Calculated properties

Q: What does optB88-vdW give for trigonal ordered Mg₀.₂₅Zn₀.₇₅S (No. 156)?
A: The calculated width of the largest electronic gap close to EF is 2.314 eV and the calculated highest occupied to lowest unoccupied eigenvalue gap is 2.314 eV.
As measured, Mg0.25Zn0.75S (alloy, P63mc) has a band gap of 3.95 eV (film, 300 K, optical transmission).

Q: What does PBE give for the (112̄0) trigonal PtNiAl₃ surface (No. 156) (8.3 Å film)?
A: The vacuum work function is 4.68 eV.

Task: estimate the r2SCAN result for the (010) surface of Ag2CuSn (P21/m) (4.6 Å film).
Answer: vacuum work function 4.41 eV

Q: What does SevenNet-l3i5 (machine-learned potential) give for the (101̄0) rhombohedral TaTiB₂ surface (No. 166) (5.6 Å film)?
A: The E_surf is 2.03 J/m^2.

Q: What does PBEsol give for a neutral niobium self-interstitial in trigonal Ba₃Sr₂Ta₂Nb₂O₁₅ (No. 156) (24-atom cell)?
A: The maximum host-atom displacement is 0.413 Å.

Q: What does optB88-vdW give for the (110) rock salt tantalum carbide surface (No. 225) (6.3 Å film)?
A: The calculated energy gap is 0.00 eV.

Q: What does HSE06@PBE give for zinc blende magnesium telluride?
A: The calculated energy gap is 3.09 eV.
In the lab, it shows a band gap of 3.6 eV.

Task: estimate the PBE result for neutral antisite selenium on the mercury sublattice (next to 1 S and 3 Se) in trigonal Cd₄Hg₂SSe₅ (No. 156) (36-atom cell).
Answer: average outward breathing displacement of the defect's nearest neighbours -0.004 Å and maximum host-atom displacement 0.440 Å

Q: What does PBE give for Cl substituting for N (site 5 of 7) in Hf2ZrTi4N7 (I4mm) (7.14% Cl)?
A: The DOS within ~0.4 eV of EF is 0.386 states/eV per atom.

Q: What does SevenNet-l3i5 (machine-learned potential) give for neutral antisite sulfur on the tantalum sublattice in a sheet of ZrTaS₄ (36-atom cell, from the pure elements)?
A: The energy of formation is 4.38 eV.

Q: What does PBE give for zinc blende cadmium selenide (No. 216)?
A: The polycrystalline shear modulus in the Voigt-Reuss-Hill approximation is 14.93 GPa, the VRH-averaged elastic modulus E is 40.35 GPa, the stiffness matrix element C11 is 56.77 GPa, the stiffness matrix element C12 is 39.42 GPa and the stiffness matrix element C44 is 21.47 GPa.
When CdSe (F-43m) is measured, the Young's modulus is 53 GPa (film, on GaSb (211)B substrate, nanoindentation). When CdSe (P63mc) is measured, the shear modulus is 15.3 GPa.

Q: What does PBE give for rhombohedral ZrSiC₂ (No. 160) (under +3.6% of biaxial strain in the (0001) plane (on the ordered crystal's own axes))?
A: The calculated width of the largest electronic gap close to EF is 1.181 eV and the calculated highest occupied to lowest unoccupied eigenvalue gap is 1.181 eV.